Sr2Pd5Au12 in R-3m
functional: r2SCAN meta-GGA
density of states at the Fermi level with spin-orbit coupling: 0.31 per eV per atom

Rb$_{2}$Te$_{3}$Zr in P2$_{1}$/c
functional: r2SCAN+rVV10
computed band gap: 0.52 eV

FrTl2In in P21/m
functional: r2SCAN meta-GGA
width of the hyperbolic region: 0.44 eV
average imaginary part of the interband relative permittivity (800–2500 nm): 28

Al$_{3}$PdZn in Cmce
functional: r2SCAN meta-GGA
average partial charge on palladium by Bader partitioning: -3.33 e
average partial charge on zinc by Bader partitioning: -0.19 e
average partial charge on aluminum by Bader partitioning: 1.17 e

BCoRu$_{2}$Zr in P4/mmm
functional: r2SCAN meta-GGA
Zr 4d projected DOS at the Fermi level (states/eV per Zr atom): 0.096
Co 3d projected DOS at the Fermi level (states/eV per Co atom): 0.56
Ru 4d projected DOS at the Fermi level (states/eV per Ru atom): 0.63
B 2p projected DOS at the Fermi level (states/eV per B atom): 0.042

tetragonal AuCsI$_{3}$ perovskite
functional: HSE06 hybrid DFT
computed band gap: 0.77 eV
experimental value: band gap 1.06 eV (powder, optical absorption edge)

C4H4CoN2O6V2 in C2/c
functional: r2SCAN+rVV10
B$_{0}$: 54 GPa

AlAu$_{3}$Ca$_{2}$Ga$_{4}$ in P-4m2
functional: r2SCAN meta-GGA
average partial charge on calcium by Bader partitioning: 1.44 e
average partial charge on gold by Bader partitioning: -1.30 e
average partial charge on gallium by Bader partitioning: -0.04 e
average partial charge on aluminum by Bader partitioning: 1.18 e

C20H17NO8S2 in P1
functional: r2SCAN+rVV10 shifted to the HSE06 gap
index of refraction at 44° to the a-axis for a wavelength of 589 nm: 1.57
refractive index at 589 nm at 39° to the c axis: 1.87
refractive index at 589 nm in a direction 24° from the b axis: 1.92

Cs2KVF6 in R-3m
functional: r2SCAN+U
E$_{form}$: -3.20 eV atom⁻¹

AuNbZn$_{4}$ in P6/mmm
functional: r2SCAN meta-GGA
E$_{form}$: -0.13 eV atom⁻¹

Ga$_{3}$IrRh$_{2}$Ti$_{3}$ in P-62m
functional: r2SCAN meta-GGA
net magnetic moment μ: 0.06 Bohr magnetons per atom

Ca$_{4}$CoSn$_{8}$ in Pmm2
functional: r2SCAN meta-GGA
mean atoms-in-molecules (AIM) basin volume for Ca: 14.8 Å^3
mean atoms-in-molecules (AIM) basin volume for Co: 17.0 Å^3
mean atoms-in-molecules (AIM) basin volume for Sn: 32.9 Å^3

Eu$_{2}$IrRhSn$_{4}$ in Amm2
functional: r2SCAN meta-GGA
E$_{form}$: -0.69 eV atom⁻¹

MnRuV$_{4}$ in P4/mmm
functional: r2SCAN meta-GGA
small-sphere absorption in water over the 400–700 nm range: 8.0 μm²/μm³
small-sphere absorption in water over the 700–1350 nm range: 3.6 μm²/μm³

Pt$_{2}$Sr$_{3}$ in R-3
functional: r2SCAN meta-GGA
mean atoms-in-molecules (AIM) basin volume for Sr: 22.6 Å^3
mean atoms-in-molecules (AIM) basin volume for Pt: 39.9 Å^3